First-principles data

Task: estimate the PBEsol result for NaAlI4 [I-4].
Answer: calculated smallest direct gap 3.771 eV

Task: estimate the GW (G0W0@r2SCAN) result for Ag2Ga2TeSe3 [C2] (on the lattice of Ag2Al2TeSe3).
Answer: calculated smallest direct gap 1.387 eV

Task: estimate the HSE06 result for monoclinic Ba2 O6 Pb1 Sn1 [C2/m] (uniaxial strain ε = -2% along [100]).
Answer: calculated smallest direct gap 1.535 eV, energy relative to the unstrained cell 3.875 meV/atom and uniaxial stress, positive in tension -4.230 GPa

Q: What does HSE06 give for tetragonal Be1 Cd1 P4 Pb2 [I-4]?
A: The calculated smallest direct gap is 0.507 eV.

Q: What does HSE06 give for tetragonal Al1 B1 F4 [I-42m] (using the GaBF4 cell parameters)?
A: The calculated smallest direct gap is 5.034 eV.

Task: estimate the HSE06 result for orthorhombic ordered Mg0.5Zn0.5O [Pmmn] (at 8 gigapascals).
Answer: calculated smallest direct gap 5.094 eV
Experimentally, Mg0.5Zn0.5O (alloy, P63mc) has a band gap of 4.5 eV (film).

Q: What does DD-RSH-CAM+SOC give for Ba2BeN2 [I4/mmm] (-1.5% uniaxial strain along [100])?
A: The calculated smallest direct gap is 2.082 eV.

Task: estimate the TM result for trigonal ordered TlGaS1.5Te0.5 [P3m1] (at 1.5 gigapascals).
Answer: calculated smallest direct gap 0.297 eV